crystal  symmetry  system  lab value  theory  calculated minimum direct energy gap [eV]
Ga5AlAs6  No. 146  +1.2% (0001) biaxial strain  -  HSE  1.011
ordered Mg0.25Zn0.75O  No. 156  -0.5% (10-10) biaxial strain  Mg0.25Zn0.75O (alloy, wurtzite, P63mc): band gap 3.8 eV (film, 300 K, optical absorption)  GGA-PBEsol  0.971